First-principles data

Formula & Symmetry & Functional & Formation energy [eV/atom] & expt. \\
\hline
NSbSm$_2$ & P4/nmm, no. 129 & r²SCAN & -1.5 & - \\
HoPd2Tl & Fm-3m & r²SCAN & -0.7 & - \\
ordered MnSe$_{0.75}$S$_{0.25}$ & P$\bar{6}$m2, no. 187 & r²SCAN+rVV10 & -1.0 & - \\
NbSTa & P4/nmm, no. 129 & vdW-DF-cx & -0.7 & - \\
apatite-type As$_3$ClO$_{12}$Sr$_5$ & - & r²SCAN & -2.6 & - \\
Hf2Ag & I4/mmm & r²SCAN & -0.1 & - \\
RbNaMg2F6 & I4mm & r²SCAN & -3.5 & - \\
Cu$_2$KTe$_2$ & I4/mmm, no. 139 & r²SCAN+rVV10 & -0.5 & - \\
GaSe & P-6m2 & r²SCAN+D4 & -0.7 & formation enthalpy = -159 kJ/mol, or -0.824 eV/atom (298 K) \\
CsNaTe$_3$Th & Cmcm, no. 63 & r²SCAN & -1.4 & - \\
CoMoP & Pnma, no. 62 & r²SCAN & -0.6 & - \\
N$_6$Ta$_3$V & Cmm2, no. 35 & r²SCAN & -1.1 & - \\
K2PdP2 & Cmcm & r²SCAN+rVV10 & -0.4 & - \\
FHfN & P2$_1$/c, no. 14 & HSE & -2.7 & - \\
RbRh2H7 & Cmmm & r²SCAN+rVV10 & -0.1 & - \\
CdPtSr & Pnma, no. 62 & r²SCAN & -0.8 & - \\
BiH$_2$Rb$_3$Sn & R3m, no. 160 & r²SCAN+rVV10 & -0.3 & - \\
AgAuBa & P$\bar{6}$m2, no. 187 & r²SCAN & -0.6 & - \\
Ir3CdB4 & P63/m & GGA-PBEsol & 0.0 & - \\
F$_6$KRbSn$_2$ & R3, no. 146 & LDA & -2.6 & - \\
LaPdSi3 & I4mm & r²SCAN+rVV10 & -0.7 & - \\
CNbTi & R3m, no. 160 & r²SCAN & -0.6 & - \\
BiNbO$_4$ & Cc, no. 9 & r²SCAN+rVV10 & -2.3 & - \\
MgSn2WO6 & R3 & r²SCAN & -2.1 & - \\
NaSbSe2 & Fdd2 & HSE & -0.7 & - \\
NaPb$_2$Tm & P4/mmm, no. 123 & r²SCAN & -0.4 & - \\
rock-salt LaSb & Fm-3m & r²SCAN & -1.5 & formation enthalpy = -261.1 kJ/mol (300 K, direct-reaction isoperibol calorimetry) \\
LiMgO$_4$V & Cmcm, no. 63 & r²SCAN & -2.7 & - \\
Pt$_2$Y & Fd$\bar{3}$m, no. 227 & r²SCAN & -1.2 & - \\
BeBrN$_3$ & P2/c, no. 13 & r²SCAN+rVV10 & -0.3 & - \\
Ga$_3$PTe$_3$ & C222$_1$, no. 20 & r²SCAN & -0.4 & - \\
Li$_3$MgSn$_4$ & Im$\bar{3}$m, no. 229 & r²SCAN & -0.2 & - \\